First-principles data

Q: What does r2SCAN give for Sc₃As₂Te in #164?
A: The formation energy is -1.6 eV/atom.

Q: What does PBEsol give for NiPd₂CuSn₄ in #12?
A: The formation energy is -0.4 eV/atom.

Q: What does HSE06 give for MgPb₄SSe₄ in #87?
A: The formation energy is -0.7 eV/atom.

Task: estimate the OFR2 result for Sc₄Fe₂O in #139 (remark: doubtful: it includes the strain energy of another functional's geometry).
Answer: formation energy -0.7 eV/atom

Task: estimate the PBEsol result for Al₄Bi₃Sb in #107.
Answer: formation energy 0.1 eV/atom

Q: What does TM give for HfPd₃ in #221?
A: The formation energy is -0.9 eV/atom.
As measured, HfPd3 (P63/mmc) has a formation enthalpy of -354 kJ/mol.

Task: estimate the WC result for ordered Ge₀.₇₅Sn₀.₂₅C in #6 (remark: doubtful: it includes the strain energy of another functional's geometry).
Answer: formation energy 0.9 eV/atom

Task: estimate the r2SCAN result for Mn₃Pt in #223 (remark: not the ground state).
Answer: formation energy -0.2 eV/atom

Q: What does SCAN give for Pb₂MgSbBi in #36 (remark: doubtful: it includes the strain energy of another functional's geometry)?
A: The formation energy is -0.1 eV/atom.

Task: estimate the RPA@r2SCAN result for MgHF in I41md.
Answer: formation energy -2.0 eV/atom

Task: estimate the HSE06 result for Sc₆PtSe₂ in #189 (remark: doubtful: it includes the strain energy of another functional's geometry).
Answer: formation energy -1.1 eV/atom

Q: What does LDA give for C2H6Cl5TaSe in Cmc21 (remark: doubtful: it includes the strain energy of another functional's geometry)?
A: The formation energy is -0.7 eV/atom.